crystal; space group; method; average volume per atom [Å3/atom]; expt.
PbSiO₃ (lead metasilicate); R3m; r2SCAN; 18.0; PbSiO3 (P2/c): volume = 14.93 Å³/atom (diffraction)